Task: estimate the hybrid DFT (HSE06) result for a (101) thin film of In3Sr2Ba (~8 Å thick ({310} of the parent cubic lattice), outermost In replaced by Ga).
Answer: calculated band gap 0.00 eV

Task: estimate the DFT (r2SCAN) result for Sr2Ni2As2N (P-1).
Answer: calculated band gap 0.00 eV

Q: What does HISS give for the (10-10) face of GaCu4Pd7 (P-3m1) (thickness t = 7.3 Å)?
A: The calculated band gap is 0.00 eV.

Task: estimate the HSE06+D3(BJ) result for a two-dimensional crystal of ScSbS3 (P21/m) (N = 2 layers).
Answer: calculated band gap 1.40 eV

Task: estimate the DFT (r2SCAN) result for Cu2Mg5Ca (Immm).
Answer: calculated band gap 0.00 eV

Q: What does hybrid DFT (HSE06) give for the (010) face of Hg2MgTe3 (Imm2) (thickness t = 13.8 Å)?
A: The calculated band gap is 1.55 eV.

Task: estimate the hybrid DFT (HSE06) result for a two-dimensional crystal of Pb2SBr2 (Cmcm) (1-layer-thick film).
Answer: calculated band gap 2.83 eV

Q: What does hybrid DFT (HSE06) give for the (100) surface of AgIn2Sn2 (I4mm) (13.0 Å film)?
A: The calculated band gap is 0.00 eV.

Task: estimate the r²SCAN+D3(BJ) result for a two-dimensional crystal of Nb2PdS4Se2 (C2/m) (1-layer-thick film).
Answer: calculated band gap 0.00 eV

Q: What does HSE03 give for the (010) face of AlGaAsSb (Cm) (thickness t = 5.3 Å)?
A: The calculated band gap is 0.00 eV.

Task: estimate the HISS result for Sc2BiS (R-3m).
Answer: calculated band gap 0.00 eV

Q: What does HSE06+D3(BJ) give for SnVHf2S8 (P2/m)?
A: The calculated band gap is 0.72 eV.

Q: What does DFT (PBEsol) give for ZrYGe (I4/mmm)?
A: The calculated band gap is 0.00 eV.

Q: What does DFT (r2SCAN) give for the (110) face of Pt2YCa (Fm-3m) (thickness t = 12.1 Å)?
A: The calculated band gap is 0.00 eV.

Q: What does HSE12 give for the (100) face of HfSc2P2 (P4/mbm) (thickness t = 13.8 Å)?
A: The calculated band gap is 0.00 eV.

Q: What does rev-vdW-DF2 give for CaPS3 (C2/m)?
A: The calculated band gap is 2.46 eV.

Task: estimate the MGGAC result for Tl2CdGeS4 (I-42m).
Answer: calculated band gap 1.44 eV

Task: estimate the TASK result for the (010) face of CdPbOCl2 (P21/c) (thickness t = 12.1 Å).
Answer: calculated band gap 4.83 eV

Task: estimate the DD-RSH-CAM result for Ge2N2S (Cmc21).
Answer: calculated band gap 4.35 eV

Task: estimate the DFT-LDA result for Bi2SbGaTe6 (Pm).
Answer: calculated band gap 0.00 eV

Q: What does DFT (PBEsol) give for a (10-10) thin film of CuSe2 (about 10 Å thick, with tellurium in place of the outermost selenium)?
A: The calculated band gap is 0.00 eV.

Task: estimate the PBEsol+DMFT result for the (100) surface of VGeSb (P4/nmm) (5.4 Å film).
Answer: calculated band gap 0.00 eV

Task: estimate the hybrid DFT (HSE06) result for the (110) face of Hf3Mg5 (P4/mmm) (thickness t = 8.8 Å).
Answer: calculated band gap 0.00 eV

Task: estimate the HISS result for Ga4Pd2CaSrSi2 (C2).
Answer: calculated band gap 0.00 eV

Task: estimate the hybrid DFT (HSE06) result for a (110) thin film of BiAuPd2 (about 9 Å thick, with copper in place of the outermost gold).
Answer: calculated band gap 0.00 eV

Task: estimate the hybrid DFT (HSE06) result for ZnSiO3 (Pnma).
Answer: calculated band gap 5.82 eV

Q: What does hybrid DFT (HSE06) give for the (11-20) face of CoSb2O6 (P-31m) (thickness t = 10.4 Å) (remark: not the ground state)?
A: The calculated band gap is 1.76 eV.
In experiments on bulk CoSb2O6 (P42/mnm), the optical gap is 1.82 eV (powder, UV-visible spectroscopy).

Q: What does DFT-LDA give for the (110) face of La2H5 (I41/amd) (thickness t = 9.7 Å)?
A: The calculated band gap is 0.00 eV.

Task: estimate the DFT (PBEsol) result for Ti3Ag3S8 (R-3m).
Answer: calculated band gap 0.00 eV

Q: What does PBEsol+DMFT give for the (101) surface of FePt5 (P4/mmm) (8.0 Å film)?
A: The calculated band gap is 0.00 eV.

Q: What does hybrid DFT (HSE06) give for Sn4Ir4Ti4LiNa3 (P-43m)?
A: The calculated band gap is 1.78 eV.

Task: estimate the HISS result for the (100) face of InAg2Au3 (Pmmn) (thickness t = 4.8 Å).
Answer: calculated band gap 0.00 eV